Simulation summary

Task: estimate the PBE result for a (110)-oriented orthorhombic Ti2N2O surface [Cmc2_1] (slab thickness = 10.3 Å).
Answer: EA 2.57 eV

Task: estimate the PET-MAD-S 1.6 (machine-learned potential) result for orthorhombic PdSeS [Pca2_1] (remark: doubtful: it relaxed to a cell whose proportions differ from the given one's by over 8%; without LO-TO splitting).
Answer: highest phonon wavenumber at q = 0 (without LO–TO splitting) 382 cm-1

Q: What does PET-MAD-S 1.6 (machine-learned potential) give for a (100)-oriented tetragonal barium telluride BaTe3 surface [P-42_1m] (slab thickness = 15.8 Å)?
A: The surface energy σ is 0.26 J/m².

Task: estimate the PBE result for a substitutional tin impurity at the copper site in L12 AlCu3 (1 in every 24 substituted).
Answer: energy of substitution 1.19 eV

Task: estimate the PBE+D3(BJ) result for a sheet of 3R-TaSe2 [R3m] (4 monolayers).
Answer: electronic DOS in a window of about ±0.2 eV centered on the Fermi energy 0.779 states/eV per atom

Task: estimate the PBEsol+D3 result for MgCd3O4 [Amm2] (remark: doubtful: it includes the strain energy of another functional's geometry).
Answer: heat of formation -1.44 eV atom⁻¹

Q: What does r2SCAN give for Ni substituting for Ge in Ti4Si3Ge [Fmmm] (1 in 4)?
A: The lattice parameter along the a axis is 7.402 Å, the cell parameter along the b axis is 7.667 Å, the lattice parameter c is 8.218 Å, the avg. dopant–NN distance (12 neighbors) is 2.698 Å and the lattice volume change on a per-atom basis is -1.575 %.

Task: estimate the r2SCAN result for a neutral manganese vacancy in tetragonal cesium manganese phosphide CsMn2P2 [I4/mmm] (calculated in a cell of 25 atoms) (remark: doubtful: the run may have ended in a false, metastable or unconverged electronic or spin state).
Answer: electronic DOS in a window of about ±0.4 eV centered on the Fermi energy 0.455 states/eV per atom, spin polarization near E_F -35.24 %, net μ_spin per cell 18.28 Bohr magnetons and largest on-site spin moment 2.104 Bohr magnetons

Task: estimate the PBEsol result for the (111) surface of L12 MgAg3 [Pm-3m] (9.4 Å film).
Answer: surface energy σ 1.02 J/m²

Task: estimate the PBEsol result for B27 TiSi.
Answer: lattice parameter along the a axis 6.457 Å, cell parameter along the b axis 3.619 Å and lattice parameter c 4.965 Å
Experiment gives it a = 6.55, b = 3.64, c = 4.99 Å (published cell of synthetic TiSi, on the paper's own axes).

Q: What does LDA give for a neutral O vacancy (site 3 of 4) in SnGeSi2O8 [C2] (24-atom cell)?
A: The calculated max. energy gap near E_F is 3.597 eV and the calculated ε(lowest unoccupied) − ε(highest occupied) is 3.597 eV.

Task: estimate the PBEsol result for a (010)-oriented monoclinic ordered CdSe0.25Te0.75 surface [Cm] (slab thickness = 9.2 Å).
Answer: calculated min. direct gap 1.500 eV

Q: What does PBE give for the (10-10) surface of wurtzite ZnS [P63mc] (9.8 Å film) (remark: doubtful: it includes the strain energy of another functional's geometry)?
A: The surface energy σ is 0.38 J/m².

Task: estimate the PBEsol result for tetragonal rubidium potassium gold oxide Rb2KAuO [P4/mmm].
Answer: shear modulus (VRH average) 11.10 GPa, isotropic Young's modulus in the Voigt–Reuss–Hill (VRH) scheme 28.04 GPa, maximum zone-centre vibrational frequency of the computational cell 241.5 cm-1, Poisson's ratio (Voigt–Reuss–Hill average) 0.264, polycrystalline longitudinal elastic wave velocity v_l 2.763 km s⁻¹ and v_t (polycrystal) 1.565 km s⁻¹

Task: estimate the PET-OMat-S (machine-learned potential) result for a neutral phosphorus-on-antimony antisite defect in tetragonal ordered InSb0.5As0.25P0.25 [P-42m] (vs. pure elements, 32 atoms/cell).
Answer: formation enthalpy -0.19 eV

Q: What does PBE+D3(BJ) give for a (11-20) film of Sr2NF (≈8-Å-thick layer, film plane {110} in the underlying cubic frame, outermost F exchanged for Br)?
A: The EA is 1.89 eV.

Task: estimate the r2SCAN result for Cd substituting for Pd (next to 3 Au, 2 In, 3 Pd and 3 Sn) in Pd2AuInSn [P3m1] (1 in 12).
Answer: electronic DOS in a window of about ±0.4 eV centered on the Fermi energy 0.354 states/eV per atom

Task: estimate the PBE result for a (10-10) film of niobium nitride NbN (approx. thickness 8 Å, Mo instead of the outermost Nb).
Answer: net spin moment 0.20 Bohr magnetons per atom

Q: What does PBE give for a substitutional phosphorus impurity at the nitrogen site (next to 2 Nb and 3 Ta) in hexagonal ordered Ta0.5Nb0.5N [P-6] (1 in every 18 substituted)?
A: The electronic DOS in a window of about ±0.4 eV centered on the Fermi energy is 0.146 states/eV per atom.

Q: What does PBEsol give for In substituting for Cd (site 3 of 3) in CdHgTe2 [Cm] (1 in 9) (remark: doubtful)?
A: The lattice parameter along the a axis is 15.30 Å and the cell parameter along the b axis is 4.619 Å.

Task: estimate the PBEsol result for GaAlO3 [Cm].
Answer: volume per atom 10.0 Å³/atom

Task: estimate the PBEsol result for 3R-CuRhO2.
Answer: calculated energy band gap 0.57 eV
In the lab, it shows a band gap of 1.9 eV (3-layer polytype, powder, absorption edge in diffuse reflectance).

Q: What does PBEsol give for tetragonal hafnium tantalum carbide Hf2TaC3 [I4/mmm]?
A: The calculated energy band gap is 0.00 eV.

Q: What does RPBE give for orthorhombic scandium aluminum indium nitride Sc4AlInN6 [Cmmm]?
A: The calculated energy band gap is 0.51 eV.